Calculated properties

| Crystal | Symmetry | Case | Theory | Remark | Result | measured |
|---|---|---|---|---|---|---|
| Ti5In | P-6m2, #187 | at 10 GPa | HSE | - | calculated bandgap energy 0.00 eV | - |
| LiRh2Mg | Fm-3m | - | GAM | - | formation energy from the elements -0.08 eV per atom | - |
| BiIn2Se | R-3m, #166 | - | optB86b-vdW | - | D(E) averaged from about 0.2 eV below to about 0.2 eV above EF 0.444 states/eV per atom; average vF 8.326 10⁵ m/s | - |
| rutile-type zirconium dioxide | - | +2% biaxial strain in the (001) plane | PET-MAD-S 1.6 (machine-learned potential) | - | lattice thermal conductivity (κxx + κyy + κzz)/3 at room temperature 14.44 W/(m·K); 300 K lattice thermal conductivity (LTC) transverse to the c axis 11.84 W/(m·K); κL along the c axis at room temperature 19.63 W/(m·K); lattice thermal conductivity (κxx + κyy + κzz)/3 at room temperature with one isotope per element 14.63 W/(m·K) | unstrained ZrO2 (phase not stated): thermal conductivity 1.98 W/(m K) (ceramic), thermal conductivity 2 W/(m K) (273 to 1473 K), thermal conductivity 0.0209 W/(cm K), or 2.09 W/(m K) |
| ordered In0.75Ga0.25P0.75As0.25 | Pm, #6 | at 4 GPa | r²SCAN | - | calculated bandgap energy 1.15 eV | - |
| TaHfB4 | Pmmm, #47 | - | WC | - | V/N 9.4 Å³ per atom | - |
| Pd7Ti | I4/mmm, #139 | - | vdW-DF2 | - | calculated bandgap energy 0.00 eV | - |
| ordered Mg0.75Zn0.25GeO3 | C2, #5 | - | r²SCAN | - | static dielectric constant κ 8.6 | - |
| CsTiO6I | P312 | -1% biaxial strain in the (0001) plane | r²SCAN | without LO-TO splitting | ω_max(Γ) 701 1/cm | - |
| In2NbVO8 | P2 | - | HSE06+BSE | - | binding energy of the lowest zero-momentum exciton 0.873 eV; E_opt (first bright exciton) 2.959 eV; n(589 nm) with excitonic effects 2.432 | - |
| ordered In0.25Al0.75P0.5Sb0.25As0.25 | Amm2, #38 | - | r²SCAN | - | calculated min. direct gap 0.577 eV | - |
| Pt8Co | I4/mmm, #139 | - | EAM (force field) | - | V/N 14.6 Å³ per atom | - |
| orthorhombic germanium monosulfide | - | +1.5% shear strain between [010] and [100] | HSE | - | calculated bandgap energy 1.75 eV | unstrained GeS (Pnma): band gap 1.59 eV (single crystal, room-temperature absorption) |
| ordered W0.5Mo0.5Pt | Pmmm, #47 | - | DFT-LDA | - | V/N 14.7 Å³ per atom | - |
| chalcopyrite silver aluminium selenide | - | - | r²SCAN | - | incompressibility 60 GPa | - |
| Pd3Ag | Cmmm | - | HSE | - | V/N 15.5 Å³ per atom | - |
| ordered SrCuGe0.5Si0.5 | P4mm, #99 | - | OFR2 | doubtful: it includes the strain energy of another functional's geometry | formation energy from the elements -0.38 eV per atom | - |
| SnHfO4 | I41/amd, #141 | - | r²SCAN | - | V/N 12.9 Å³ per atom | - |
| InAl2N3 | Imm2 | - | r²SCAN | - | mass density 4.899 g/cc; avg. NN distance rNN 1.927 Å; cell length a 3.212 Å; b 9.716 Å; cell parameter along the c axis 4.579 Å; mean bond length between the N site and its 4 nearest neighbours 1.985 Å | - |
| ordered GaP0.5As0.25Sb0.25 | P-4m2, #115 | - | DFT-LDA | - | calculated bandgap energy 0.51 eV | - |
| ZrLuSbO6 | P312, #149 | - | r2SCAN+D3(BJ) | - | V/N 12.8 Å³ per atom | - |
| OsAsSe | P21/c, #14 | - | DD-RSH-CAM | - | calculated bandgap energy 1.51 eV | - |
| Au8OF6 | R-3, #148 | - | HSE | - | lowest zone-centre optic mode frequency (negative when imaginary) -26.23 1/cm | - |
| Na2SCl4IBr | I4, #79 | - | r²SCAN | without LO-TO splitting | ω_max(Γ) 280 1/cm | - |
| Al2GaHf | I4/mmm, #139 | - | GGA-PBEsol | - | D(E) averaged from about 0.2 eV below to about 0.2 eV above EF 0.289 states/eV per atom; average vF 7.195 10⁵ m/s; modulus of rigidity (Hill average) 84.81 GPa; Hill-averaged Young's modulus 203.8 GPa; C11 197.1 GPa; C12 107.7 GPa | - |
| ordered Mg0.75Zn0.25Se | Amm2, #38 | +2% biaxial strain in the (010) plane, other dimensions held | r²SCAN | - | strain energy per atom 7.414 meV/atom; average of the two in-plane principal stresses (tension taken as positive) 2.147 GPa | - |
| VTa2SiC4 | P3m1, #156 | - | RPA@r2SCAN | - | formation energy from the elements 0.07 eV per atom | - |
| Pt3ScMg2 | P4/mmm, #123 | - | HSE | without LO-TO splitting | ω_max(Γ) 350 1/cm | - |
| PdTeSe | Pmn21, #31 | - | SG4 | - | D(E) averaged from about 0.2 eV below to about 0.2 eV above EF 0.526 states/eV per atom | - |
| ordered In0.5Ga0.25Al0.25Sb | I-4, #82 | - | PET-OMat-S+D3(BJ) (machine-learned potential) | - | ΘD (elastic) 215.5 K | - |
| AuInSb2 | Pmm2, #25 | - | r²SCAN | doubtful: the cells may differ in a second way, such as a distortion that only some of them made, so their differences needn't come from the stated change | D(E) averaged from about 0.2 eV below to about 0.2 eV above EF 0.384 states/eV per atom; average vF 10.15 10⁵ m/s | - |
| TiZrHfTeO5 | P1, #1 | - | r2SCAN+D3(BJ) | - | lowest zone-centre optic mode frequency (negative when imaginary) 77.39 1/cm | - |